First-principles data

We ran DFT (PBEsol) on scheelite-type potassium periodate and found that its volume is 17.2 Å³/atom. In experiments on it, the volume is 17.49 Å³/atom (diffraction).